| compound | space group | lab value | method | ΔEf [eV/atom] |
|---|---|---|---|---|
| Fe₄BP | I422 | - | r2SCAN | -0.16 |
| YSc₆Rh₂ | C2/c | - | PBE | -0.46 |
| OsPTe | P21/c | - | PBE | -0.36 |
| Li₂NiCrO₄ | Imma | - | r2SCAN | -1.99 |
| TlBaCl₅ | C2/c | - | r²SCAN+rVV10 | -1.78 |
| RbAcTi₂O₆ | C222₁ | - | r2SCAN | -3.20 |
| NaYF4 | Pmn21 | NaYF4 (alloy, P-6): formation enthalpy = -2311 kJ/mol, or -3.992 eV/atom (298 K, oxide melt solution calorimetry) | PBE | -3.67 |
| CuHg₂InSe₄ | I4̄2m | - | r2SCAN | -0.41 |